Calculated properties

crystal & symmetry & method & average volume per atom [Å³ per atom] & lab value \\
\hline
BaLa5Zn4 & P4/mmm & r²SCAN & 30.9 & - \\
full-Heusler YPd$_2$Sb & - & r²SCAN & 19.4 & - \\
monoclinic K$_3$La$_2$SmTe$_6$ & C2/m & r2SCAN+rVV10 & 37.6 & - \\
hexagonal BaIrAl$_9$ & P6$_3$/mmc & r²SCAN & 19.0 & - \\
Pd4CuGaAs & P4/mmm & r²SCAN & 15.0 & - \\
orthorhombic Fr$_2$CrVS$_4$ & Fddd & r2SCAN+rVV10 & 30.8 & - \\
CaRu2Al9 & P6/mmm & r²SCAN & 17.0 & - \\
tetragonal Sc$_4$ZnIn$_3$ & P4/mmm & r²SCAN & 21.4 & - \\
Bi3S4 & C2/m & r2SCAN+rVV10 & 27.7 & - \\
triclinic C$_{11}$H$_{10}$O$_4$ & P-1 & r2SCAN+rVV10 & 9.3 & - \\
rhombohedral Tl$_4$Y$_3$PuSe$_8$ & R-3m & r2SCAN+rVV10 & 28.9 & - \\
monoclinic Ca$_2$Zn$_2$As$_3$ & C2/m & r²SCAN & 21.7 & - \\
hexagonal PdSn & P6$_3$/mmc & r²SCAN & 20.1 & PdSn (Pnma): volume 18.74 Å³/atom (diffraction) \\
HfPdGe & P-62m & r²SCAN & 16.9 & - \\
Ag2TiF8 & P-3m1 & r²SCAN & 13.9 & - \\
cubic Y$_4$Co$_7$Sn$_6$ & Im-3m & r²SCAN & 18.8 & - \\